* MgSbSe2Cl (P21/m): HSE06+D3 calculated smallest valence-to-conduction band separation at the same k-point 2.12 eV, calculated band gap with SOC 1.93 eV, crystal density 4.53 g/cm^3, formation energy ΔEcp relative to the most competing phases 47 meV per atom
* 3R-TaS2 (R3m), start: PBEsol: G₀W₀@PBEsol inelastic lifetime τ of 2 eV holes from PBEsol-based G0W0 3.0 fs, inelastic mean free path λh for holes at 2 eV from one-shot GW with a PBEsol starting point 1.0 nm, hot-electron inelastic scattering length at 5 eV by G0W0 starting from PBEsol 0.5 nm
* monoclinic Ag2Ni3Mn3FePdP6O24 (C2), temperature: 300: r2SCAN+U (remark: without scattering by spins) phonon thermal conductivity κph in the direction where it is highest, from the Boltzmann equation with r2SCAN+U at 300 K 1.64 W/(m K), average κL at 300 K without isotope scattering (r2SCAN+U, phonon BTE) 1.45 W/(m K), a-axis lattice thermal conductivity κ_lat at 300 K (r2SCAN+U, phonon BTE) 1.56 W/(m K), κ_lat,b (300 K, BTE, r²SCAN+U) 1.19 W/(m K), κL along c at 300 K (r2SCAN+U, phonon BTE) 1.52 W/(m K)
* SnGe4Si2 (P-1): r2SCAN V/N 23.5 Å3/atom
* TaBO4 (I41/amd), temperature: 300: Boltzmann equation in r2SCAN direction-averaged lattice contribution to the thermal conductivity at 300 K from Boltzmann transport theory at the r2SCAN level 46.01 W/(m K), r2SCAN BTE phonon thermal conductivity κph in the direction of poorest heat conduction at 300 K 43.09 W/(m K), ratio of maximum to minimum directional lattice thermal conductivity at 300 K from the Boltzmann transport equation with the r2SCAN functional 1.20, average phonon linewidth-to-frequency ratio at 300 K from the Boltzmann transport equation with r2SCAN 0.65 %, fractional contribution of intermode tunnelling to κph at T = 300 K from the phonon Boltzmann equation in r2SCAN 1.00 %
* α-PtO2 (P63mc): HSE06+D3 calculated Eg 3.18 eV [measured: PtO2 (P-3m1): band gap = 1.3 eV (film, optical)]
* cubic CuGaC4N4 (P-43m): r2SCAN+D4 modulus of rigidity (G) 4 GPa, Young's modulus E 12 GPa
* orthorhombic SnCa2O4 (Pbam), temperature: 300: Boltzmann equation in PET-MAD, on a structure that the potential relaxed and DFT didn't average κL at 300 K (MLIP, BTE) 10.96 W/(m K), phonon thermal conductivity in the direction of highest conductivity at 300 K from Boltzmann transport calculations with an ML potential 16.97 W/(m K), lowest directional lattice thermal conductivity at 300 K from the Boltzmann transport equation with a machine-learning interatomic potential 7.74 W/(m K), max/min LTC anisotropy at 300 K (MLIP-BTE) 2.19, average lattice thermal conductivity without isotope scattering at 300 K from the Boltzmann transport equation with a machine-learned interatomic potential 11.14 W/(m K), avg. phonon linewidth/frequency (300 K, BTE, ML potential) 1.44 %
* hexagonal InLaO3 (P63cm): HSE06 calculated smallest valence-to-conduction band separation at the same k-point 3.81 eV, crystal density 6.43 g/cm^3
* hexagonal Ga2Au3TlO6 (P63/mcm): r2SCAN formation energy from the elements -1.02 eV/atom
* NiAs-type MgSe (P63/mmc), temperature: 300, mass of: Mg, mass: 50.9: Boltzmann equation in r2SCAN, with Mg's mass set to 50.9 directionally averaged κL at 300 K from the r2SCAN phonon BTE with one element's mass altered 4.20 W/(m K), lattice thermal conductivity along the most conductive direction at 300 K (BTE, r2SCAN, atomic mass of one element changed) 5.07 W/(m K), lowest directional κL at 300 K (r2SCAN, phonon BTE, mass of one element altered) 3.76 W/(m K), κ_lat anisotropy ratio (max/min) at 300 K from the r2SCAN phonon BTE with mass substitution on a single element 1.35, κ_lat (avg., isotopically pure, 300 K, r2SCAN-BTE, mass of one element modified) 4.37 W/(m K), average phonon linewidth-to-frequency ratio at 300 K from the r2SCAN Boltzmann transport equation with the mass of one element modified 2.14 %
* cubic TlCs2AsTe3 (P213), (100) slab: r2SCAN+rVV10 ionization energy 4.20 eV
* tetragonal AlZn2NaTe4 (I-42m), (101) slab: r2SCAN+rVV10 (remark: may be polar) surface formation energy 0.48 J m⁻²
* orthorhombic AlSbO4 (Pbcn): r2SCAN absolute ratio of negative- to positive-Grüneisen mode contributions to thermal expansion at 300 K, calculated with r²SCAN 0.00 %, mean linear thermal expansion coefficient at 300 K within the full quasi-harmonic approximation (r2SCAN) 4.7 ppm/°C
* TaVO5 (P4/n): r2SCAN+rVV10 formation energy from the elements -2.83 eV/atom
* cubic double perovskite NbAlSr2O6: HSE06 calculated Eg 4.52 eV
* tetragonal Nb3TiO (P4/nmm): PBEsol formation energy from the elements -0.95 eV/atom
* triclinic Al15In4BAs20 (P1): r2SCAN+rVV10 incompressibility 75 GPa
* orthorhombic Al2HgSiAs4 (Pmn21): HSE06 calculated smallest valence-to-conduction band separation at the same k-point 1.78 eV, calculated band gap with SOC 1.68 eV, crystal density 5.17 g/cm^3, formation energy ΔEcp relative to the most competing phases 16 meV per atom
* monoclinic Ca3Ge2Cl12 (C2/m): r2SCAN+rVV10 modulus of rigidity (G) 7 GPa, Young's modulus E 17 GPa
* GeSbSe (Pnna): HSE06+D3 calculated smallest valence-to-conduction band separation at the same k-point 1.55 eV, crystal density 5.46 g/cm^3, formation energy ΔEcp relative to the most competing phases 54 meV per atom
* Si3As11 (Pm), gap: HSE06, wavelength: 589, thickness: 500: r2SCAN with independent particles and HSE06's gap, at long wavelengths independent-particle refractive index in the long-wavelength limit 3.53, independent-particle birefringence Δn in the long-wavelength limit 0.310
* tetragonal HgAg2GeTe4 (I-4): r2SCAN+rVV10 net spin moment 0.00 μB per atom
* Hg2VO3 (P-1), (111) surface: r2SCAN surface formation energy 0.34 J m⁻²
* orthorhombic GaZn2AsS2 (Cmc21): r2SCAN modulus of rigidity (G) 38 GPa, Young's modulus E 98 GPa
* cubic SnCu7S8 (F-43m): r2SCAN modulus of rigidity (G) 23 GPa, Young's modulus E 63 GPa
* rhombohedral TbTlSe2 (R-3m): r2SCAN+rVV10 V/N 28.6 Å3/atom
* orthorhombic AlMgSiAs3 (C2221): r2SCAN incompressibility 69 GPa
* monoclinic Na3CN5 (Cm): r2SCAN formation energy from the elements -0.30 eV/atom
* HgGa2SiP4 (I-42m), (102) surface: r2SCAN ionization energy 5.59 eV
* orthorhombic ordered K0.75Li0.25Si (Pnma), temperature: 300: r2SCAN maximum directional lattice thermal conductivity at 300 K from the Boltzmann transport equation with r2SCAN 0.59 W/(m K), lattice contribution to the thermal conductivity at 300 K (directional average, single isotope per element, r2SCAN + BTE) 0.57 W/(m K), relative weight of four-phonon processes in the scattering of heat-conducting phonons at 300 K (r2SCAN Boltzmann transport) 11.0 %, Λ50 at 300 K (phonon BTE, r2SCAN) 8.0 nm, BTE-calculated LTC along the a axis at 300 K using r2SCAN 0.59 W/(m K), phonon thermal conductivity along b at 300 K from r²SCAN Boltzmann transport calculations 0.58 W/(m K)
* BiTh2Te3 (P-4m2), (211) surface: r2SCAN+rVV10 surface formation energy 0.60 J m⁻²